Computed values

| Compound | Space group | experiment | Method | Volume [Å³/atom] |
|---|---|---|---|---|
| Y$_2$Ru$_2$Si$_2$B | C2/m, #12 | - | r²SCAN | 17.2 |
| FePdPt4 | P4/mmm | - | r²SCAN | 14.8 |
| FrAuSiS3 | C2/m | - | r2SCAN+rVV10 | 28.6 |
| Y6Bi2Sb3Te | C2/m | - | r2SCAN+rVV10 | 30.0 |
| NbCu$_2$Zn$_3$ | P4/mmm, #123 | - | r²SCAN | 13.6 |
| CeYbAl$_2$O$_6$ | Imm2, #44 | - | r2SCAN+U | 10.3 |
| Na$_2$AgSrF$_8$ | P$\bar{1}$, #2 | - | r²SCAN | 14.0 |
| PbCdIn$_2$Cl$_6$ | P4mm, #99 | - | r2SCAN+rVV10 | 31.2 |
| Na$_2$Sb$_5$O$_3$(SCN)$_2$F$_9$ | P$\bar{1}$, #2 | - | r2SCAN+rVV10 | 15.9 |
| CrTiBr$_6$ | C2/c, #15 | - | r2SCAN+U+rVV10 | 27.8 |
| Th3PuO8 | R-3m | - | r2SCAN+U | 14.3 |
| C10H14Cu2I2N4Se2 | P21/c | volume 12.27 Å³/atom (298 K, diffraction) | r2SCAN+rVV10 | 11.7 |
| LaRhSn$_2$ | Cmcm, #63 | - | r²SCAN | 24.9 |
| Ta$_6$Fe$_5$Ni | Immm, #71 | - | r²SCAN | 14.4 |
| CePa$_3$N$_4$ | Cmmm, #65 | - | r²SCAN | 15.3 |
| ZrMn$_{10}$Si$_2$ | P2$_1$, #4 | - | r²SCAN | 13.9 |
| holmium cobalt boride (HoCo12B6) | R-3m | - | r²SCAN | 9.7 |
| LiSrCrF$_6$ | P312, #149 | - | r2SCAN+U | 13.3 |
| CaVO(AsO$_4$) | P2$_1$, #4 | - | r²SCAN | 12.3 |
| La3MnPd12 | P4/mmm | - | r²SCAN | 17.7 |
| C$_{20}$H$_{28}$N$_4$NiO$_{14}$ | P$\bar{1}$, #2 | - | r2SCAN+rVV10 | 8.6 |
| Ca$_2$AuSb | P4/mmm, #123 | - | r2SCAN+rVV10 | 25.7 |
| NbCrCo | Amm2, #38 | - | r²SCAN | 13.3 |
| Mg$_2$Pd$_2$Zn | Immm, #71 | - | r²SCAN | 17.1 |